formula	symmetry	system	method	remark	result	lab value
HfTi5C4	C2/m	-	r2SCAN	-	formation energy -0.8 eV/atom	-
CuPtF6	P-1	-	r2SCAN	-	volume 12 Å³/atom	volume 12.28 Å³/atom (diffraction)
UPd6Cu	P4/mmm	-	r2SCAN	-	volume 16 Å³/atom	-
ScHf4TaGe4	P4/m	(210)-oriented surface	r2SCAN	-	work function 3.8 eV	-
Y3BeGe2	Pnma	-	r²SCAN+rVV10	the magnetic order is undecided	net magnetic moment 0.2 μB/atom	-
8H-barium manganite	P63/mmc	(10-10)-oriented surface	r²SCAN+U	may be polar	surface energy 1.2 J/m2	-
cubic strontium chloride	-	(211)-oriented surface	r2SCAN	-	surface energy 0.3 J/m2	-
RbCuO2	Cmcm	-	HSE06, on the structure from r²SCAN	-	electronic permittivity in HSE06 3.43	-
Sr3Hg2	P4/mbm	(210) surface	r2SCAN	-	surface energy 0.5 J/m2	-
cadmium orthogermanate	R-3	-	r²SCAN with independent particles and HSE06's gap, where absorption reaches 1 per μm	-	photon energy at which absorption reaches 1 per μm 3.22 eV	-
KNdO2	R-3m	-	an optimally tuned hybrid (PBE-based)	4f levels left out	theoretical excess of the least direct gap over the band gap, by the optimally tuned hybrid 0.07 eV; tuned share of exact exchange at short range 24.5 %; spread of the Wannier function that it's tuned on 1.42 Å²	-
TiTe5	Cmcm	-	r²SCAN+D4	-	shear modulus 11 GPa; Young's modulus 28 GPa	-
lithium thioindate	Pna21	-	an optimally tuned hybrid with spin-orbit coupling	-	theoretical band gap 4.0 eV	band gap 3.57 eV (orthorhombic, direct)
TaTc	Pm-3m	-	r2SCAN	-	shear modulus 142 GPa; Young's modulus 364 GPa	-
MnTi4(PO4)6	R-3	-	r²SCAN+U	-	formation energy -2.8 eV/atom	-
SbSeS5	P1	-	r²SCAN+rVV10	-	net magnetic moment 0.0 μB/atom	-
Sr2TaVO6	I4/m	-	r²SCAN+U	-	volume 12 Å³/atom	-
Na6Tl3In	P21/m	-	r2SCAN	-	spin polarisation of the current, negative for the minority spin 0.00 %; lowest plasma frequency of any direction 2.05 eV; highest plasma frequency of any direction 3.84 eV; resistivity times mean free path 29.5 10⁻¹⁶ Ω m²; resistivity times mean free path, along the best axis 18.2 10⁻¹⁶ Ω m²; resistivity times mean free path, along the worst axis 52.8 10⁻¹⁶ Ω m²	-
SrPd4As2	Cmmm	-	anisotropic Eliashberg theory in r²SCAN	-	superconducting temperature by anisotropic Eliashberg theory in r2SCAN 2.9 K	-
CdAlBiTe	R3m	-	r²SCAN+rVV10	-	formation energy -0.2 eV/atom	-
thallium(III) oxide	R-3c	-	r2SCAN	-	volume 14 Å³/atom	Tl2O3 (Ia-3): volume 14.62 Å³/atom (diffraction)
PrRuSi	Pnma	-	r2SCAN	-	formation energy -0.7 eV/atom	-
In2VO5	Pna21	temperature: 300, grain: 50	Boltzmann equation in PET-OMat, on a structure that the potential relaxed and DFT didn't	without scattering by spins	lattice thermal conductivity along b at 300 K by the Boltzmann equation in a learned potential 4.95 W/(m K); lattice thermal conductivity along c at 300 K by the Boltzmann equation in a learned potential 4.13 W/(m K); mean lattice thermal conductivity in grains of 50 nm at 300 K by the Boltzmann equation in a learned potential 2.78 W/(m K)	-
rutile germanium dioxide	P42/mnm	-	HSE06	-	lattice thermal conductivity along a at 300 K by the Boltzmann equation in HSE06 38.29 W/(m K); lattice thermal conductivity along b at 300 K by the Boltzmann equation in HSE06 38.29 W/(m K); lattice thermal conductivity along c at 300 K by the Boltzmann equation in HSE06 62.81 W/(m K); free path beyond which half of the heat is carried at 300 K by the Boltzmann equation in HSE06 64.1 nm; mean lattice thermal conductivity with one isotope of each element at 300 K by the Boltzmann equation in HSE06 48.94 W/(m K); share of the heat-carrying phonons' scattering that is by four-phonon collisions at 300 K by the Boltzmann equation in HSE06 2.0 %	GeO2 (P42/mnm): thermal conductivity 52.9 W/(m K) (film, 1100 nm, along c, 300 K, time-domain thermoreflectance)
Cu2CoSiO5	C2/m	-	Boltzmann equation in the hybrid HSE06	without scattering by spins	ratio of the best direction's lattice thermal conductivity to the worst's at 300 K by the Boltzmann equation in HSE06 2.52; lattice thermal conductivity in its worst direction at 300 K by the Boltzmann equation in HSE06 1.78 W/(m K); mean lattice thermal conductivity at 300 K by the Boltzmann equation in HSE06 3.03 W/(m K); mean lattice thermal conductivity in HSE06 at 300 K in grains of 50 nm 1.9 W/(m K)	-
AlGeP	P3m1	-	HSE06, on the structure from r²SCAN	-	electronic permittivity in HSE06 9.44	-
Ba2Si5N8	Pmn21	-	r2SCAN	-	density 4.63 g/cm³; energy above competing phases -18 meV/atom; cohesive energy 5.75 eV/atom	-
BiTeO4	Cc	-	r²SCAN+rVV10	-	density 8.05 g/cm³; energy above competing phases -13 meV/atom; cohesive energy 4.04 eV/atom	-
YZr2N3	I4/mmm	-	r2SCAN	-	formation energy -1.9 eV/atom	-
Ca2ZnP2	Cmc21	-	r²SCAN+rVV10	-	theoretical band gap 1.3 eV	-
Ca2LaRuO6	Pc	start: r²SCAN	DFT (r²SCAN)	-	band gap of the r2SCAN run from which G0W0 starts 1.54 eV	-
NaTaN2	R-3m	-	r²SCAN+rVV10	-	volume 12 Å³/atom	-